We ran r2SCAN+rVV10 on an Au dopant on an Al site in AlNb₂C MAX phase (substituted fraction x = 1/8) and found that its DOS within ~0.4 eV of E_F is 0.391 states/eV per atom.

We ran HSE06 on a neutral As-on-P antisite (site 2 of 6) in Ga₂In₂P₃As (Pm, No. 6) (calculated in a cell of 32 atoms) and found that its theoretical max. energy gap near E_F is 1.236 eV and its theoretical energy of the lowest unoccupied state relative to the highest occupied state is 1.236 eV.

When a Pd dopant on a Se site (site 1 of 2) in epsilon-InSe (P-6m2, No. 187) (substituted fraction x = 1/16) is calculated with HSE06, the theoretical max. energy gap near E_F is 1.295 eV and the theoretical energy of the lowest unoccupied state relative to the highest occupied state is 1.295 eV. Measurements on undoped InSe (P-6m2) find a band gap of 1.31 eV (4 K, near-band-edge photoluminescence peak).

When the (100) surface of Pt2Ni5 (C2/m) (7.9 Å film) is calculated with HSE06, the DOS within ~0.2 eV of E_F is 0.217 states/eV per atom, the spin polarization near the Fermi level is -7.55 % and the maximum spin magnetic moment on a single atom is 1.252 μ_B.

When TaKN₂ (I-42d, No. 122) is calculated with PET-MAD-S 1.6 (machine-learned potential), the atomic volume is 18.5 Å³ per atom.

When a neutral Al vacancy in InGa2AlP4 (I-4) (40-atom cell) is calculated with r2SCAN, the theoretical max. energy gap near E_F is 1.439 eV and the theoretical energy of the lowest unoccupied state relative to the highest occupied state is 0.096 eV.

We ran rMS-RPBEl on a Sn dopant on a Nb site in MoNb₂Ti (Fm-3m, No. 225) (substituted fraction x = 1/32) (remark: doubtful: it includes the strain energy of another functional's geometry) and found that its ΔE_sub is -0.81 eV.

When Pb substituting for Ga in FeCo2Ga (Fm-3m) (1 in 8) is calculated with r2SCAN, the DOS within ~0.4 eV of E_F is 0.438 states/eV per atom, the spin polarization near the Fermi level is -17.42 %, the net μ_spin per cell is 41.96 μ_B and the maximum spin magnetic moment on a single atom is 3.011 μ_B.

When a neutral Y self-interstitial in Ni₂Y₅As (Fmmm, No. 69) (32-site supercell, all Δμ = 0 relative to the elemental phases) is calculated with optPBE-vdW (remark: doubtful: it includes the strain energy of another functional's geometry), the formation enthalpy is 3.52 eV.

We ran HSE06 on the (100) surface of MgLaPd2Al (P4/nmm) (6.4 Å film) and found that its DOS within ~0.2 eV of E_F is 0.506 states/eV per atom.

When Pt₃V₂ (I4/mmm, No. 139) is calculated with r2SCAN, the lattice parameter along the a axis is 2.711 Å, the cell parameter along the c axis is 19.40 Å, the mass density is 16.00 g/cc, the average distance from each atom to its closest neighbor is 2.657 Å and the shortest interatomic distance is 2.643 Å.

We ran r2SCAN on RuSbS (P2₁, No. 4) (remark: doubtful) and found that its average electron effective mass is 1.74 m₀.

We ran HSE12 on Zn₄Cu₄Hf (I4/mmm, No. 139) and found that its theoretical E_gap is 0.00 eV.

When Ba3Mg2Zn (P4/mmm) is calculated with PBEsol, the lowest ω_opt(Γ) (< 0 if imaginary) is 49.81 cm^-1.

We ran r2SCAN on the (110) In₅ZnMg₄ surface (P4/mmm, No. 123) (t_film = 8.9 Å) and found that its DOS within ~0.2 eV of E_F is 0.392 states/eV per atom.

When a neutral F monovacancy (site 8 of 10) in ZnCrSF₅ (P1, No. 1) (calculated in a cell of 32 atoms) is calculated with r2SCAN+rVV10, the net μ_spin per cell is 13 μ_B and the maximum spin magnetic moment on a single atom is 2.568 μ_B.

When ZrHf₂C₂N (P-3m1, No. 164) is calculated with PBEsol, the lowest ω_opt(Γ) (< 0 if imaginary) is 103.0 cm^-1.

When a neutral interstitial N atom in Ir₂SrSi₂ (I4/mmm, No. 139) (calculated in a cell of 25 atoms) is calculated with r2SCAN, the max. displacement of host atoms is 0.278 Å.

We ran WC on the (010) TiZrSi₄ surface (P-1, No. 2) (t_film = 15.1 Å) (remark: doubtful: it includes the strain energy of another functional's geometry) and found that its surface energy is 1.87 J m-2.

We ran SevenNet-l3i5 (machine-learned potential) on a neutral Ge vacancy (next to 4 Ni, 1 Pd and 4 Rh) in RhPdNi2Ge2 (P4mm) (24-atom cell, from the pure elements) and found that its formation enthalpy is 2.96 eV.

We ran r2SCAN on Ag2Cr2TiSe6 (P-31m) and found that its atomic volume is 21.1 Å³ per atom.

When the (100) surface of RuFeSi (Cmcm) (5.7 Å film) is calculated with r2SCAN, the magnetization M is 0.99 μB per atom.

We ran PBEsol on a neutral Ru-on-Ni antisite (site 2 of 3) in Al₄Ni₃Ru₃Nb₂ (P1, No. 1) (36-site supercell, all Δμ = 0 relative to the elemental phases) (remark: doubtful: it relaxed to a cell whose proportions differ from the given one's by over 8%) and found that its formation enthalpy is -0.30 eV.

We ran LDA on GaIn₂AlP₃Sb (Pm, No. 6) and found that its E_f is -0.25 eV per atom.